PET-OMat-S (machine-learned potential) predicts that LaCo2Ga2 [P4/nmm] (remark: without LO-TO splitting) has a highest Γ-point phonon frequency of 248 cm-1.
PET-MAD-S 1.6+D3(BJ) (machine-learned potential) predicts that HfSn2S4Se2 [Cm] (remark: without LO-TO splitting) has a highest Γ-point phonon frequency of 332 cm-1.
r2SCAN+D3(BJ) predicts that C24H18N6 [P-1] (under 1 GPa) (remark: without LO-TO splitting) has a highest Γ-point phonon frequency of 3286 cm-1.
PET-OMat-S (machine-learned potential) gives Nb2CoNiSi2 [R-3m] (remark: without LO-TO splitting) a highest Γ-point phonon frequency of 330 cm-1.
GGA-PBEsol gives BaInAlF6 [P312] (remark: without LO-TO splitting) a highest Γ-point phonon frequency of 541 cm-1.
Stillinger-Weber (force field) gives Hg7S3Te4 [R3m] (remark: without LO-TO splitting) a highest Γ-point phonon frequency of 326 cm-1.
MEAM (force field) predicts that CrNi7 [P4/mmm] (remark: without LO-TO splitting) has a highest Γ-point phonon frequency of 303 cm-1.
As measured, CuCNS (3-layer polytype, R3m) has a highest zone-centre phonon of 2173 cm⁻¹ (powder, Raman). GGA-PBEsol predicts that β-CuCNS [P6_3mc] (remark: without LO-TO splitting) has a highest Γ-point phonon frequency of 2197 cm-1.